Calculated properties

| compound | space group | case | functional | remark | result | observed |
|---|---|---|---|---|---|---|
| MnFe₃CoNi₃ | Imm2 | on the lattice of MnFe3PtNi3 | GGA-PBEsol | - | near-Fermi-level density of states (DOS, window half-width ≈ 0.2 eV) 1.166 states/eV per atom; largest local magnetic moment (spin contribution) 2.894 Bohr magnetons | - |
| KLaSn₂O₆ | I-42m | - | GGA-PBEsol | - | me* 0.32 m_0 | - |
| Bi₃O₄Br | P4/mmm | - | HSE | - | calculated band-gap energy 2.08 eV | - |
| LiNbRhAl | F-43m | - | MACE-MPA-0 (machine-learned potential) | - | ΔHf -0.53 eV atom⁻¹ | - |
| BaHfSb₂O₈ | P-3m1 | - | r²SCAN | - | calculated lowest direct band-gap energy E_dir 3.150 eV | - |
| In₅N₂Sb₃ | Imm2 | - | r²SCAN | - | ΔHf 0.03 eV atom⁻¹ | - |
| AgCd2AlSe4 | I-42m | - | HSE | - | calculated lowest direct band-gap energy E_dir 1.861 eV; isotropic shear modulus μ (Hill approximation) 17.76 GPa; Young's modulus (Voigt–Reuss–Hill average) 47.94 GPa; C11 68.95 GPa; C12 45.78 GPa; C13 46.21 GPa | - |
| InGa5AsSb5 | P3m1 | +2.4% uniaxial strain along [0001] | r²SCAN-L | - | volume 29.3 Å³/atom | - |
| MoPd₇ | I4/mmm | -2.25% biaxial strain in the (100) plane | PET-MAD-S 1.6 (machine-learned potential) | - | volume 14.6 Å³/atom | - |
| sodium titanium disulfide (NaTiS₂) | P-3m1 | at 15 GPa | SCAN+rVV10 | - | near-Fermi-level density of states (DOS, window half-width ≈ 0.2 eV) 0.448 states/eV per atom; average electron speed at the Fermi level 4.111 10⁵ m/s | - |
| ScTiRu₆B | P4₂/mmc | - | LAK | doubtful: it includes the strain energy of another functional's geometry | ΔHf -0.31 eV atom⁻¹ | - |
| Hg2CuTi-type Mn₂CoGe | - | -0.75% biaxial strain in the (001) plane | GGA-PBEsol | doubtful | magnetization M 0.75 μB per atom | unstrained Mn2CoGe (F-43m): saturation moment per atom 0.7475 μB (polycrystal, 5 K, SQUID) |
| AgSbF₄ | P4/mmm | - | GGA-PBEsol | - | volume 14.4 Å³/atom | - |
| Sn₆SSe₃Te₂ | P3m1 | - | PET-OMAD-S (machine-learned potential) | without LO-TO splitting | top zone-centre optical mode 190 1/cm | - |
| Cs3Na3P2 | P3m1 | - | MACE-MPA-0 (machine-learned potential) | - | C44 3.40 GPa; Poisson's ratio (Hill) 0.259; polycrystalline longitudinal sound velocity 2.696 km s⁻¹; polycrystalline transverse sound velocity 1.537 km s⁻¹; θD from the mean sound velocity 149.5 K | - |
| TaMoCo₅Ni | P4/mmm | - | r²SCAN | - | volumetric mass density 11.32 g/cm³; mean nearest-neighbour (NN) spacing 2.518 Å; a-axis length 3.605 Å; c 7.115 Å; mean bond length between the Mo site and its 12 nearest neighbours 2.522 Å | - |